RbKCa2F6 (space group Fm-3m) by PBE (remark: without LO-TO splitting) → highest phonon wavenumber at q = 0 (without LO–TO splitting) 457 cm^-1
alpha-Sn (space group Fd-3m, No. 227) by PBEsol (remark: without LO-TO splitting) → highest phonon wavenumber at q = 0 (without LO–TO splitting) 184 cm^-1 [experiment: Sn (diamond cubic (alpha-Sn), Fd-3m): highest zone-centre phonon 198 cm⁻¹ (film, 300 K, Raman spectroscopy)]